DFT results

| Crystal | Space group | Theory | Remark | Result | experiment |
|---|---|---|---|---|---|
| ZrPd6Te | P4/mmm | r2SCAN | - | Zr 4d orbital occupancy per atom 2.7; Zr 4d-band center vs. EF (occupied states) -3.24 eV; Pd 4d orbital occupancy per atom 9.3; Pd 4d-band center vs. EF (occupied states) -2.93 eV; Te 5s orbital occupancy per atom 1.8; Te 5s-band center vs. EF (occupied states) -12.27 eV | - |
| F6K2LiPd | No. 139 | r2SCAN | - | K 3p orbital occupancy per atom 6.0; normalized first moment of the occupied K 3p projected density of states about the VBM -11.58 eV; Pd 4d orbital occupancy per atom 7.9; normalized first moment of the occupied Pd 4d projected density of states about the VBM -3.22 eV; F 2p orbital occupancy per atom 5.7; normalized first moment of the occupied F 2p projected density of states about the VBM -3.66 eV | - |
| Cu4Hf3Sn4 | No. 121 | r2SCAN | - | density of states at the Fermi level 0.035 per eV per atom | - |
| AgBaIn4Pd2 | No. 166 | r2SCAN | - | V/N 24 Å³ per atom | - |
| Al2Ca6Ga | No. 71 | r2SCAN | - | G 17.0 GPa; Young's modulus E 42.4 GPa; Poisson's ratio 0.25; ρ 2.15 g/cc; bulk modulus 27.5 GPa; AU 0.28 | - |
| CoH8Li2Pa | No. 10 | r2SCAN | - | H 1s orbital occupancy per atom 1.2; H 1s-band center vs. EF (occupied states) -5.35 eV | - |
| GaLa2N3 | No. 15 | r2SCAN | - | electron effective mass 1.20 m_e | - |
| AlNi3Ti2 | No. 123 | r2SCAN | - | unscreened Drude plasma frequency ħω_p 4.75 eV; lowest of the three principal unscreened plasma energies 3.41 eV; lowest volume plasmon energy Ep 16.20 eV; solar absorptance of an opaque sample 43 %; fraction of daylight transmitted by a 10-nm-thick film 29 %; width of the hyperbolic frequency range 0.00 eV | - |
| F8GeHg2 | No. 12 | r2SCAN shifted to the HSE06 gap | - | index of refraction for b-polarized light (589 nm) 1.60; refractive index at 589 nm nearly parallel to a* 1.67; principal refractive index at 589 nm (axis inclined 6° to c) 1.68 | - |
| Ag8Al4Ba | No. 139 | r2SCAN | metallic, and in good metals electrons carry most of the heat | bulk/shear modulus ratio 3.58; P-wave velocity VP 3.86 km/s; shear-wave speed cs 1.74 km/s; Debye-averaged speed of sound 1.96 km/s; θD 220 K; κ_min 0.58 W/(m K) | - |
| C3H7ClFN | No. 14 | r2SCAN+rVV10 shifted to the HSE06 gap | - | index of refraction for b-polarized light (589 nm) 1.62; refractive index at 589 nm nearly parallel to a* 1.63; principal refractive index at 589 nm (axis inclined 5° to c) 1.66 | - |
| La2O2Se | No. 164 | r2SCAN | - | unsigned quadrupole coupling constant (QCC) of O 0.837 MHz; position of the highest-frequency peak in the oxygen NQR spectrum 0.251 MHz; electric field gradient Vzz at Se 4.28 ×10²¹ V/m²; EFG asymmetry parameter η at the Se site 0.00 | - |
| CuLa2O6Rh | No. 11 | r2SCAN+U | - | La-5d N(EF) per eV per La atom 0.025; La-4f N(EF) per eV per La atom 0.011; Cu-3d N(EF) per eV per Cu atom 0.072; Rh-4d N(EF) per eV per Rh atom 0.89; O-2p N(EF) per eV per O atom 0.14 | - |
| GaH6Na3 | No. 36 | r2SCAN shifted to the HSE06 gap | - | long-wavelength refractive index 1.62; high-frequency dielectric constant ε∞ 2.61; n(589 nm) 1.66; birefringence Δn at long wavelengths 0.027; birefringence value (Δn) at λ = 589 nm 0.033; Abbe coefficient 21 | - |
| cubic Hf3N4 | - | r2SCAN | - | conduction-band density-of-states effective mass 0.64 m_e; effective conduction band density of states (300 K) 1.3e+19 per cm³; energy offset of the second conduction band from the first 0.00 eV; hole eff. mass 0.83 m_e; valence-band density-of-states effective mass 1.9 m_e; NV (300 K) 6.6e+19 per cm³ | - |
| NbMoS3 | P21/m | r2SCAN | - | Nb 4d orbital occupancy per atom 4.1; Nb 4d-band center vs. EF (occupied states) -3.23 eV; Mo 4d orbital occupancy per atom 5.1; Mo 4d-band center vs. EF (occupied states) -3.54 eV; S 3p orbital occupancy per atom 4.4; S 3p-band center vs. EF (occupied states) -4.38 eV | - |
| ZnInAlTe2Se2 | P1 | r2SCAN+rVV10 | - | electron effective mass 0.27 m_e | - |
| Ba4O10Ru3 | No. 64 | r2SCAN | - | bulk elastic modulus 109 GPa | bulk modulus = 113.3 GPa (X-ray diffraction to 5.4 GPa) |
| MnPd5Pt6 | No. 71 | r2SCAN | - | electronic density of states N(EF) with SO coupling 1.40 per eV per atom | - |
| CeN2Nd | No. 166 | r2SCAN | - | mean imaginary dielectric constant ε₂ due to interband transitions at wavelengths of 800 to 2500 nm 10 | - |
| AgBr6Sr | No. 2 | r2SCAN+rVV10 | - | magnetization M 0.0 μ_B/atom | - |
| Ba8Pt2RhZn | No. 10 | r2SCAN | - | enthalpy of formation -0.4 eV atom⁻¹ | - |
| I4Rb3Tl | No. 139 | r2SCAN+rVV10 | - | V/N 47 Å³ per atom | - |
| Sc2ZnB2 | Cmmm | r2SCAN | - | elastic tensor component C44 117 GPa; elastic tensor component C55 130 GPa; elastic tensor component C66 113 GPa | - |